Calculated properties

Ge3Si (space group P63mc), (10-10) surface, 3.4 Å film, hydrogen-capped | HSE06 hybrid DFT | calculated band gap E_g: 2.54 eV
monoclinic hafnium chloride (HfCl₄) (space group P2/c, No. 13) | HSE06@PBE | calculated band gap E_g: 5.45 eV
monoclinic AgPt₃Au₂ intermetallic (space group C2, No. 5) | optB88-vdW | calculated band gap E_g: 0.00 eV
hexagonal ordered Hf₀.₅Zr₀.₅N (space group P6̄m2, No. 187), (112̄0) face, 7.9 Å film | DFT (PBE) | calculated band gap E_g: 0.00 eV
trigonal SnSSe (space group P3̄m1, No. 164) | PBE+D3(BJ)+SOC | calculated band gap E_g: 0.72 eV [measured: SnSSe (alloy, P-3m1): band gap 1.59 eV (nanostructure, diffuse reflectance)]
monoclinic ordered W₀.₅Mo₀.₅O₃ (space group Pm, No. 6) | PBE0@PBE | calculated band gap E_g: 3.64 eV
scandium sulfide (ScS), (110)-cut slab, about 9 Å thick, with In for the outermost Sc | DFT-LDA | calculated band gap E_g: 0.00 eV
LiGaSe2 (space group P-4m2) | LDA (VWN) | calculated band gap E_g: 1.14 eV [measured: LiGaSe2 (Pna21): band gap 3.57 eV]
Ga4PAs3 (space group R3m) | HSE03 | calculated band gap E_g: 1.13 eV [measured: Ga4PAs3 (alloy, F-43m): band gap 1.72 eV (film, photoluminescence)]
trigonal GaAlAsSb (space group P3m1, No. 156), (112̄0) face, 6.3 Å film | GLLB-SC | calculated band gap E_g: 1.15 eV
monoclinic ordered Sc₀.₈Al₀.₂N (space group C2/m, No. 12) | LAK | calculated band gap E_g: 0.69 eV
bct C (space group I4/mmm, No. 139), (101) face, 8.6 Å film, hydrogen-capped | HSE06 hybrid DFT | calculated band gap E_g: 2.81 eV [measured: bulk C (diamond, Fd-3m): band gap 5.47 eV]
GaAl2P3 (space group Imm2) | PBE0@PBE | calculated band gap E_g: 2.94 eV
MgAlB4 (space group Immm), (100) surface, 9.1 Å film | DFT-LDA | calculated band gap E_g: 0.00 eV [measured: bulk MgAlB4 (phase not stated): band gap 0 eV (a metal, no gap)]
monoclinic ZrO₂, (001) face, 5.2 Å film | HSE06@PBE | calculated band gap E_g: 5.85 eV [measured: bulk ZrO2 (P21/c): band gap 5.5 eV]
YAl4N5 (space group C2/m), (100) surface, 4.3 Å film | HSE06 hybrid DFT | calculated band gap E_g: 0.00 eV
gallium arsenide (GaAs), (110) face, 16.0 Å film | PBE+D3(BJ) | calculated band gap E_g: 0.86 eV [measured: bulk GaAs (F-43m): band gap 1.43 eV (bulk)]
orthorhombic magnesium cadmium zinc telluride (MgCdZnTe₃) (space group Imm2, No. 44) | DFT-LDA | calculated band gap E_g: 1.24 eV
monoclinic W₃NbSe₂Te₆ (space group Pm, No. 6) | r2SCAN+rVV10 | calculated band gap E_g: 0.00 eV
hexagonal cadmium sulfide (CdS) (space group P6₃mc, No. 186), (101̄0) face, 10.9 Å film | TPSS | calculated band gap E_g: 1.32 eV [measured: bulk CdS (phase not stated): band gap 2.42 eV (direct, bulk)]
orthorhombic HfZr₃C₂N₂ (space group Cmmm, No. 65) | DFT (PBE) | calculated band gap E_g: 0.00 eV
rhombohedral CsICl₂ (space group R3̄m, No. 166), (101̄0) face, 5.4 Å film | HSE06@PBE | calculated band gap E_g: 3.20 eV
rhombohedral bismuth phosphide (BiP) (space group R3m, No. 160), (112̄0) face, 10.2 Å film | DFT (PBE) | calculated band gap E_g: 0.27 eV
GaSe (space group P-6m2), sheet, 3 layers | HSE06@PBE | calculated band gap E_g: 1.92 eV [measured: GaSe (two tetralayers, P-6m2): band gap 3.0 eV (few layers, film, 2 layers, 77 K, STS)]